Computed values

In the lab, SiO2 (amorphous, fused quartz) shows a static permittivity of 3.9 (at 1 MHz). Calculations on fluorite-type SiO2 with DFT-PBEsol yield an ε(0) of 35.

With DFT-PBEsol, we obtain for Ni1 Ru1 (R-3m) a D_calc of 10.97 g/cm³, a mean NN distance of 2.514 Å, a cell parameter a of 2.606 Å, a lattice parameter c of 24.67 Å and an average distance from the Ru site to its 12 nearest neighbors of 2.594 Å.

With PBE+D3(BJ), we obtain for ordered Nb0.5Ta0.5O2 (Cm) a calculated band-gap energy of 0.0 eV.

With PET-OMat-S (machine-learned potential), we obtain for Bi1 Te1 (Fm-3m) (remark: doubtful: it includes the strain energy of another functional's geometry) a relative total energy (P-3m1 phase taken as zero) of 148.8 meV per atom.

Calculations on ordered CdS0.5Te0.5 (P3m1) with DFT-PBEsol yield a D_calc of 5.499 g/cm³, a mean NN distance of 2.592 Å, a cell parameter a of 4.338 Å, a lattice parameter c of 7.125 Å and an average distance from the Cd site to its 4 nearest neighbors of 2.668 Å.

Calculations on Ge1 O6 Ti2 Zn1 (R3) (-3% (0001) biaxial strain) with mBJ (remark: doubtful) yield an average electron effective mass of 3.21 m_0.

Calculations on ordered AlAs0.5Sb0.5 (P3m1) with LDA+SOC yield a formation energy of -0.3 eV/atom.

As measured, unstrained Nb2 O5 (C2/c) has a volume of 11.91 Å³/atom (diffraction). With DFT-PBEsol, we obtain for Nb2 O5 (Pmm2) (-0.5% (010) biaxial strain) an average volume per atom of 12 Å³/atom.

With MACE-MPA-0 (machine-learned potential), we obtain for LiMg2Zn (Fm-3m) a speed of sound (longitudinal, polycrystalline) of 4.840 km/s, a polycrystalline transverse sound velocity of 2.896 km/s and a Θ_D (elastic) of 364.0 K.

Calculations on Ta6Mo (C2/m) with DFT-r2SCAN yield an average volume per atom of 18 Å³/atom.

With rev-vdW-DF2, we obtain for Nb1 S8 W3 (Imm2) (-3% (010) biaxial strain) a calculated band-gap energy of 0.0 eV.

Calculations on famatinite-type Cu3AsSe4 (+0.75% (100) biaxial strain) with PW91 yield a density of states N(E) averaged over approximately E_F ± 0.2 eV of 0.441 states/eV per atom.

Calculations on B1 Ga1 P2 (R3m) (+1.6% (0001) biaxial strain) with PBEsol+D3(BJ) yield a lowest zone-center optical phonon frequency (negative if imaginary) of 116.7 cm-1.

Calculations on ordered Sc0.5Ga0.5N (P-4m2) with DFT-PBE yield a calculated minimum direct band gap of 2.817 eV.

As measured, SrO (Fm-3m) has a volume of 17.01 Å³/atom (diffraction). With DFT-PBEsol, we obtain for rock-salt SrO (Fm-3m) an average volume per atom of 17 Å³/atom.

With DFT-PBEsol, we obtain for Co5 Ru1 Ta1 Ti1 (Pmm2) an average volume per atom of 12 Å³/atom.

Calculations on ordered Sn0.75Ge0.25O2 (Pmmm) (-1.5% biaxial strain in (001), no Poisson relaxation) with DFT-PBEsol yield an average electron effective mass of 0.20 m_0.

With PBE+D3(BJ), we obtain for SnReS2Se2 (P3m1) (-1% uniaxial strain along [11-20]) a cell parameter a of 3.497 Å, a lattice parameter c of 11.93 Å, a D_calc of 6.988 g/cm³, a mean NN distance of 2.525 Å, a shortest bond length from Sn to its first coordination sphere of 2.552 Å and a longest center-to-vertex distance in the Sn coordination polyhedron of 2.729 Å.

Calculations on Nb1 O4 Ru1 (Cmmm) with DFT-PBEsol yield a density of states N(E) averaged over approximately E_F ± 0.2 eV of 0.600 states/eV per atom, a spin polarisation near the Fermi level of -42.36 % and a largest on-site spin moment of 0.575 μ_B.

Experimentally, AlN (F-43m) has a smallest direct gap of 5.93 eV (film, spectroscopic ellipsometry). Calculations on layered hexagonal AlN (P63/mmc) (-1.5% (10-10) biaxial strain) with DFT-r2SCAN yield a calculated minimum direct band gap of 4.189 eV.

With rev-vdW-DF2, we obtain for Mo1 Se8 V2 W1 (P-6m2) a total magnetic moment per atom of 0.1 μB per atom.

With DFT-PBEsol, we obtain for Co2AgAl (Fm-3m) an average volume per atom of 12 Å³/atom.

Calculations on FeRh2Pd (P4mm) (on the lattice of FeCo2Pd) with DFT-PBE yield a total magnetic moment per atom of 0.6 μB per atom.

With DFT (LDA), we obtain for GeBi4Te7 (P-3m1) (+1.2% uniaxial strain along [11-20]) a reciprocal of the direction-averaged inverse hole effective mass of 0.068 m_0.

Calculations on Ag1 Mo1 (P-6m2) with SevenNet-l3i5 (machine-learned potential) (remark: without LO-TO splitting) yield a highest-frequency Γ mode without LO–TO splitting of 192 cm-1.

Calculations on C54-TiSi2 (-2% axial strain in the [001] direction) with DFT (LDA) yield a density of states N(E) averaged over approximately E_F ± 0.2 eV of 0.346 states/eV per atom.

Calculations on Bi2 O2 Se1 (I4/mmm) with AM05 yield a calculated band-gap energy of 0.4 eV.

Measurements on unstrained HfO2 (phase not stated) find a static permittivity of 24. With DFT-PBEsol, we obtain for rutile HfO2 (P42/mnm) (+3.6% uniaxial strain along [100]) (remark: doubtful) an ε(0) of 27.

Calculations on Au1 In1 Pt1 Sn1 (F-43m) with MACE-MPA-0 (machine-learned potential) yield a c11 of 98.07 GPa, a c12 of 82.33 GPa and a c44 of -5.39 GPa.

Calculations on Ti3TaNb4Ru8 (P4mm) (+1% biaxial strain in the (100) plane, other dimensions held) with DFT-r2SCAN yield a calculated band-gap energy of 0.0 eV.

Calculations on N2 Pb1 V1 (R-3m) (P = 4 GPa) with RPBE (remark: doubtful) yield a density of states N(E) averaged over approximately E_F ± 0.2 eV of 0.339 states/eV per atom.

With PBE+D3(BJ), we obtain for TiSiS2 (Pmm2) (+1.5% uniaxial strain along [100], other dimensions held) a DOS at E_F of 0.189 states/eV per atom, a mean magnitude of the group velocity on the Fermi surface of 4.303 10⁵ m/s, a total energy per atom referenced to zero strain of 1.652 meV per atom and an applied uniaxial stress (σ > 0 for tension) of 2.231 GPa.